Calculated properties

PET-OMAD-S (machine-learned potential) gives CuZnS2 (P-4m2) an elastic stiffness constant C44 of 28.22 GPa.
PBEsol predicts that Ga2AlBi3 (I-4m2) has an elastic stiffness constant C44 of 27.05 GPa.
PET-OMat-S (machine-learned potential) gives FeRu3 (P63/mmc) an elastic stiffness constant C44 of 145.7 GPa, a Hill-averaged Poisson ratio of 0.246, a longitudinal wave speed c_L in a polycrystal of 6.432 km/s, a polycrystalline transverse sound velocity of 3.731 km/s and a Debye temperature derived from elastic moduli of 525.2 K.
PET-OMAD-S+D3(BJ) (machine-learned potential) gives Hf3SeS5 (P31m) an elastic stiffness constant C44 of 20.15 GPa and a Hill-averaged Poisson ratio of 0.215.
PET-OMAD-S (machine-learned potential) predicts that In2PSb (P3m1) has an elastic stiffness constant C44 of 17.89 GPa, a Hill-averaged Poisson ratio of 0.314, a longitudinal wave speed c_L in a polycrystal of 3.830 km/s, a polycrystalline transverse sound velocity of 1.994 km/s and a Debye temperature derived from elastic moduli of 214.4 K.
LDA predicts that anatase-type SnO2 (I41/amd) has an elastic stiffness constant C44 of 40.91 GPa, a Hill-averaged Poisson ratio of 0.347, a longitudinal wave speed c_L in a polycrystal of 6.016 km/s, a polycrystalline transverse sound velocity of 2.913 km/s and a Debye temperature derived from elastic moduli of 411.6 K. Experimentally, SnO2 (P42/mnm) has a Poisson's ratio of 0.29 (298 K), a longitudinal speed of sound of 7.05 km/s, a transverse speed of sound of 3.809 km/s (single crystal, Voigt-Reuss-Hill average of ultrasonic elastic constants) and a Debye temperature of 555 K (single crystal, from elastic constants, from ultrasonic elastic constants).
PET-OMAD-S (machine-learned potential) gives MgCdZn2S4 (#160) an elastic stiffness constant C44 of 19.81 GPa, a Hill-averaged Poisson ratio of 0.341, a longitudinal wave speed c_L in a polycrystal of 5.000 km/s, a polycrystalline transverse sound velocity of 2.453 km/s and a Debye temperature derived from elastic moduli of 295.6 K.
PET-OMAD-S (machine-learned potential) gives Al2NP (#156) an elastic stiffness constant C44 of 34.07 GPa, a Hill-averaged Poisson ratio of 0.320, a theoretical Vickers hardness (H_v, empirical model) of 6.797 GPa, a longitudinal wave speed c_L in a polycrystal of 7.872 km/s, a polycrystalline transverse sound velocity of 4.049 km/s and a Debye temperature derived from elastic moduli of 547.9 K.
SevenNet-0 (machine-learned potential) gives Ca6SnGeO2 (#123) an elastic stiffness constant C44 of 33.94 GPa, a Γ-point frequency of the computational cell's topmost phonon branch of 337.8 cm^-1, a Hill-averaged Poisson ratio of 0.266, a longitudinal wave speed c_L in a polycrystal of 5.264 km/s, a polycrystalline transverse sound velocity of 2.973 km/s and a Debye temperature derived from elastic moduli of 351.6 K.
PET-MAD-S 1.6 (machine-learned potential) predicts that Hf2Zr2CN3 (#166) has an elastic stiffness constant C44 of 168.6 GPa and a Hill-averaged Poisson ratio of 0.216.
PBE predicts that InGa3O6 (#146) has an elastic stiffness constant C44 of 62.13 GPa, a Hill-averaged Poisson ratio of 0.318, a longitudinal wave speed c_L in a polycrystal of 6.566 km/s, a polycrystalline transverse sound velocity of 3.396 km/s and a Debye temperature derived from elastic moduli of 512.1 K.
PET-OMat-S (machine-learned potential) gives Si5Ge3Sn2 (#160) an elastic stiffness constant C44 of 34.69 GPa, a Hill-averaged Poisson ratio of 0.240 and a theoretical Vickers hardness (H_v, empirical model) of 5.816 GPa.